First-principles data

Formula & Space group & System & experiment & Theory & Result \\
\hline
HfMo$_{2}$O$_{8}$ & P-3m1, no. 164 & - & - & r²SCAN & average volume per atom 17 Å3/atom \\
K$_{3}$Mn$_{2}$OsH$_{9}$ & P6$_{3}$/mmc, no. 194 & - & - & r2SCAN+rVV10 & average volume per atom 12 Å3/atom \\
Ba$_{3}$Pd$_{2}$Ag$_{4}$Ge$_{6}$ & I4/mmm, no. 139 & - & - & r²SCAN & heat of formation -0.5 eV atom⁻¹ \\
RbCoO$_{2}$ & P4/nmm, no. 129 & - & - & HSE & calculated min. direct gap 3.36 eV \\
Ra$_{2}$AcAgCu$_{2}$O$_{7}$ & Pmmm, no. 47 & - & - & r²SCAN & largest site-resolved magnetic moment 0.46 Bohr magnetons; magnetization 0.00 T; absolute value of the spin polarization at E$_{F}$ 0.0 %; energy of the lowest non-ferromagnetic order relative to the ferromagnetic state -33 meV per magnetic atom \\
Ag$_{3}$Cr$_{2}$F$_{12}$ & P-31m, no. 162 & - & - & r2SCAN+U & largest site-resolved magnetic moment 2.22 Bohr magnetons; magnetization 0.10 T; energy of the lowest non-ferromagnetic order relative to the ferromagnetic state 152 meV per magnetic atom \\
LiFeO2 & Pna21 & transition: Néel & - & r2SCAN+U fit to orders & Curie-Weiss temperature from energy mapping -1052 K; spin-wave bandwidth (total-energy mapping method) 108 meV; magnon velocity from energy mapping 32.9 km s⁻¹ \\
SrBr$_{2}$ & C2/m, no. 12 & - & SrBr2 (P4/n): volume 32.08 Å³/atom (diffraction) & r²SCAN & average volume per atom 37 Å3/atom \\